Computed values

MgZn2SSe2 (Imm2); GGA-PBEsol; modulus of rigidity (Hill average) 23.94 GPa; VRH Young's modulus 63.67 GPa; polycrystalline Poisson's ratio ν (Hill average) 0.330; speed of sound (longitudinal, polycrystalline) 4.704 km s⁻¹; polycrystalline shear wave velocity 2.371 km s⁻¹
TaSrNO2 (Pmc2_1, No. 26), uniaxial [010] strain of +2%, laterally clamped; GGA-PBEsol (remark: doubtful); hole effective mass mh* harmonically averaged over directions 0.679 m₀
ordered MgSnS1.5Se0.5 (R-3m, No. 166); r²SCAN; volume 21.8 A^3/atom
Ta3N5 (Cmcm, No. 63), uniaxial [001] strain of -1.5%; r²SCAN; electron effective mass m* 0.46 m₀
SiSe2 (P-3m1, No. 164), (0001) plane strained biaxially by +1.5%; r²SCAN+D3(BJ); hole effective mass mh* harmonically averaged over directions 0.423 m₀; strain energy 5.962 meV/atom; average in-plane stress (tensile positive) 2.877 GPa
Sn2InAuNi8 (P3m1, No. 156); HSE; theoretical band gap 0.00 eV
BiCaO3 (R-3, No. 148); Hartree-Fock; median ħω of optical transitions 14.12 eV
Ca2SrTe3 (P-3m1, No. 164); PET-OMat-S (machine-learned potential); bulk modulus K 35 GPa
Hf2BiSb3 (Fmm2); GGA-PBEsol; near-Fermi-level density of states (DOS, window half-width ≈ 0.2 eV) 0.278 states/eV per atom
CoIrZrMg (P-43m, No. 215); r²SCAN; ΔEf -0.52 eV atom⁻¹
ordered Ga1.5Al1.5P2N (P3m1, No. 156), (11-20) plane strained biaxially by -3.6%; PBE0; volume 16.1 A^3/atom
TiSn4SSe9 (P3m1, No. 156); r²SCAN+rVV10; bulk modulus K 34 GPa
Ni3Pt2Co3 (R3m, No. 160); GGA-PBEsol; volume 11.9 A^3/atom
C18H8B2N4O4 (P-1, No. 2), 3 GPa; r²SCAN+D3(BJ) (remark: without LO-TO splitting); ω_max(Γ) 3301 1/cm
W2Si3C5 (Imm2, No. 44), uniaxial [010] strain of +3%; DFT-LDA (remark: doubtful: the cells may differ in a second way, such as a distortion that only some of them made, so their differences needn't come from the stated change); near-Fermi-level density of states (DOS, window half-width ≈ 0.2 eV) 0.571 states/eV per atom; strain energy 10.26 meV/atom; stress along the uniaxial loading direction (positive for tension) -0.587 GPa
BiMgBaF (P4/nmm, No. 129); HSE; theoretical band gap 1.52 eV [measured: band gap 0.9 eV (LaOAgS-type (1111) tetragonal, powder, diffuse reflectance)]
Ti2Ni3Cu3 (R32); EAM (force field); bulk modulus K 106 GPa
L10 NiFe (P4/mmm), +3% uniaxial strain along [100], other dimensions held; r²SCAN (remark: not the ground state); magnetization M 0.06 μB/atom [measured: unstrained NiFe (alloy, Fm-3m): saturation moment per atom 1.64 μB (magnetic induction)]
CsYO2 (P6_3/mmc, No. 194); r²SCAN; theoretical direct band gap 1.789 eV
RaP2O6 (P-31m, No. 162); PET-MAD-S 1.6 (machine-learned potential); wavenumber of the lowest-lying optical phonon at the Brillouin zone centre (negative if imaginary) 77.05 1/cm
AlCoRuMo (Pmmm, No. 47); PBEsol+SOC; near-Fermi-level density of states (DOS, window half-width ≈ 0.2 eV) 0.629 states/eV per atom; highest spin moment of any atom 1.187 Bohr magnetons; highest atom-resolved orbital moment mL in absolute value 0.042 Bohr magnetons
Hf3Si3N8 (R3, No. 146), (0001) plane strained biaxially by +4.5%; GGA-PBEsol; lattice strain perpendicular to the (0001) planes -2.415 %
Sc2OS2 (P4/nmm, No. 129); HSEsol; theoretical direct band gap 0.626 eV
Ba3NiNb2O9 (P-3m1), -1.5% uniaxial strain along [11-20]; CHGNet 0.3.0 (machine-learned potential); volume 14.1 A^3/atom
CrV6Ge (P-3, No. 147); GGA-PBEsol; near-Fermi-level density of states (DOS, window half-width ≈ 0.4 eV) 1.058 states/eV per atom; configurational energy (Pm-3 ordering taken as zero) -5.930 meV/atom
InAu2 (Pnma, No. 62); PET-OMat-S (machine-learned potential); modulus of rigidity (Hill average) 14.16 GPa; VRH Young's modulus 39.74 GPa; polycrystalline Poisson's ratio ν (Hill average) 0.403; speed of sound (longitudinal, polycrystalline) 2.483 km s⁻¹; polycrystalline shear wave velocity 1.002 km s⁻¹; Debye temperature ΘD from the average sound velocity 124.5 K
TiSSe, 2D slab, uniaxially strained in-plane by +1%, normal to a shortest lattice vector; GFN1-xTB (tight binding); strain energy 0.341 meV/atom; σ2D (uniaxial, tensile positive) 0.379 N/m
alpha-V2O5; r²SCAN+D3(BJ) (remark: doubtful: it relaxed to a cell whose proportions differ from the given one's by over 8%); ΔEf -2.47 eV atom⁻¹ [measured: formation enthalpy -370.6 kcal/mol (298.15 K)]
BaRhTeO6 (P312); WC; magnetization M 0.11 μB/atom
Ga4Ta2Sc (I4/mmm, No. 139), using the ScV2Ga4 cell parameters; r²SCAN+rVV10; theoretical band gap 0.00 eV
ordered AlAs0.75Sb0.25 (I-42m, No. 121); HSE; theoretical band gap 1.76 eV
RbMg2Zn2As3 (P-4m2); WC (remark: doubtful: it includes the strain energy of another functional's geometry); ΔEf -0.47 eV atom⁻¹